With PBE+SOC, we obtain for B8 BaO (-0.5% equibiaxial strain in (0001)) a volume of 20.8 Å³/atom.
Calculations on cubic V4Co7Ge6 in Im-3m with PBE yield a volume of 12.8 Å³/atom.
Calculations on rhombohedral Sc2RuBiO6 in R3 (-1.5% equibiaxial strain in (0001)) with PBE yield a net magnetic moment of 0.10 μB/atom.
Calculations on Ca2Cd6SiGe in P4mm (-2.4% uniaxial strain along [001]) with PBEsol yield a mean transverse strain of 0.864 %.
With RPBE+D3, we obtain for a sheet of GeSSe (under an in-plane biaxial strain of -0.8%) (remark: doubtful: the gap is so narrow that the bands may be crossed or inverted) a calculated smallest direct gap of 0.753 eV.
Calculations on rhombohedral La5AlO9 in R3 with MACE-MPA-0 (machine-learned potential) yield a volume of 16.0 Å³/atom.
With PBE+D3(BJ), we obtain for hexagonal ordered W0.5Mo0.5S2 in P-6m2 (+2.25% biaxial strain parallel to (0001), zero out-of-plane strain) an energy relative to the unstrained cell of 15.53 meV/atom and a mean in-plane stress, positive in tension of 6.085 GPa.
Calculations on monoclinic ordered Sc0.6Ga0.4N in C2/m with PBEsol yield a shortest distance from Sc to its first shell of neighbours of 2.145 Å and a longest distance from Sc to its first shell of neighbours of 2.259 Å.
Calculations on rhombohedral ScY2AlO6 in R3 with PBE yield a density of 4.648 g/cm³, a mean distance to the nearest neighbour of 2.032 Å, a lattice constant a of 5.427 Å, a lattice constant c of 14.53 Å and a mean distance from the Y site to its 6 nearest neighbours of 2.295 Å.
With r2SCAN, we obtain for rhombohedral SnZrO3 in R3m a lowest optical phonon at the zone centre (negative if imaginary) of 149.9 cm⁻¹, a mean electronic relative permittivity of 5.330, a long-wavelength refractive index (mean over directions) of 2.309 and a birefringence (extraordinary less ordinary index) of -0.107.
Calculations on tetragonal BaPbZr2O6 in P4/mmm (-1.5% strain applied along the [110] axis) with PBEsol yield a volume of 14.4 Å³/atom.
Calculations on trigonal Te in P3121 (at 4.5 gigapascals) with r²SCAN+rVV10 (remark: without LO-TO splitting) yield a highest zone-center phonon frequency of 136 cm-1. In experiments on Te (P3221) at ambient pressure, the highest zone-centre phonon is 142 cm⁻¹ (Raman).
Calculations on rhombohedral ordered AlP0.4As0.6 in R3m (-1% equibiaxial strain in (0001)) with PBE yield a hole mass (harmonic mean over directions) of 0.289 m_e, an energy relative to the unstrained cell of 2.472 meV/atom and a mean in-plane stress, positive in tension of -1.723 GPa.
Calculations on Heusler MnRh2Ge in Fm-3m with PBEsol yield a volume of 13.6 Å³/atom.
With PBE, we obtain for a sheet of MnGa2S4 (under an in-plane biaxial strain of +2.25%) a mean distance to the nearest neighbour of 2.365 Å, a height between the outermost atoms of 9.017 Å, a shortest distance from Mn to its first shell of neighbours of 2.329 Å and a longest distance from Mn to its first shell of neighbours of 2.439 Å.
Calculations on monoclinic Ga2BAs2Sb in Cm with PET-OMat-S (machine-learned potential) yield a formation energy of 0.00 eV/atom.
With PET-OMat-S (machine-learned potential), we obtain for tetragonal CsTiICl2 in P4/mmm (-2.25% [100] uniaxial strain, lateral dimensions fixed) an energy relative to the unstrained cell of 2.323 meV/atom and a uniaxial stress, positive in tension of -1.112 GPa.
Calculations on tetragonal RuCo2NiSi8 in P4/mmm (at 4 gigapascals) with PBEsol yield a density of states within about 0.4 eV of the Fermi level of 0.344 states/eV per atom.
With r²SCAN+rVV10, we obtain for trigonal WVS2Se2 in P3m1 (+2% equibiaxial strain in (0001)) a density of states within about 0.2 eV of the Fermi level of 0.156 states/eV per atom, a spin polarisation near the Fermi level of -38.35 % and a largest spin moment on one atom of 1.043 μB.
Calculations on YSc4InN6 in P4mm with MACE-MPA-0 (machine-learned potential) yield a lowest optical phonon at the zone centre (negative if imaginary) of 98.31 cm⁻¹.
With revPBE, we obtain for CsCl-type RuTi a volume of 14.9 Å³/atom. As measured, it has a volume of 14.47 Å³/atom (diffraction).
Calculations on orthorhombic ScHfMo2Ga2 in Amm2 (-1.5% strain applied along the [010] axis) with PBEsol yield a longest distance from Mo to its first shell of neighbours of 3.097 Å and a mean transverse strain of 0.463 %.
Calculations on Li2RuAl in F-43m with PBEsol yield a volume of 13.1 Å³/atom.
With PBE, we obtain for TiSiO4 in Pnc2 (-2% biaxial strain in the (001) plane) a calculated smallest direct gap of 2.820 eV.
Calculations on trigonal Al3PAsSb in P3m1 (same cell size and shape as Ga3PAsSb) with PBEsol yield a mean distance to the nearest neighbour of 2.442 Å and a mean distance from the Al site to its 4 nearest neighbours of 2.491 Å.
Calculations on monoclinic ordered Zr0.25Ti0.75O2 in Cm (-1% equibiaxial strain in (100)) with GFN1-xTB (tight binding) (remark: doubtful) yield a mean electron effective mass of 2.91 m_e.
Calculations on cubic perovskite KNbO3 (+2% equibiaxial strain in (001)) with MACE-MPA-0 (machine-learned potential) yield an energy relative to the unstrained cell of 11.82 meV/atom and a mean in-plane stress, positive in tension of 6.808 GPa.
Calculations on InGa2N3 in Cm (-3% uniaxial strain along [010], other dimensions held) with PBEsol yield a mean distance to the nearest neighbour of 1.961 Å, a shortest distance from In to its first shell of neighbours of 2.103 Å and a longest distance from In to its first shell of neighbours of 2.143 Å.
Calculations on CsCl-type CsBr in Pm-3m (+1.2% equibiaxial strain in (110)) with LDA (remark: without LO-TO splitting) yield a highest zone-center phonon frequency of 85 cm-1. As measured, unstrained CsBr (Pm-3m) has a highest zone-centre phonon of 76.39 cm⁻¹ (measured phonon dispersion).
With PBE, we obtain for BaMnSb2 in I4/mmm (-1.5% uniaxial strain along [110]) a largest spin moment on one atom of 3.755 μB, an energy relative to the unstrained cell of 1.495 meV/atom and a uniaxial stress, positive in tension of -0.983 GPa. Experimentally, BaMnSb2 (I4/mmm) has an ordered moment of 3.95 μB (for Mn, at 4 K, by neutron diffraction, on a single crystal).
With PBEsol, we obtain for CuO in P42/mmc (+3% shear strain between [110] and [001]) a lowest optical phonon at the zone centre (negative if imaginary) of 171.4 cm⁻¹.
Calculations on trigonal Sn3N4 in P31c with PBE yield a volume of 17.7 Å³/atom.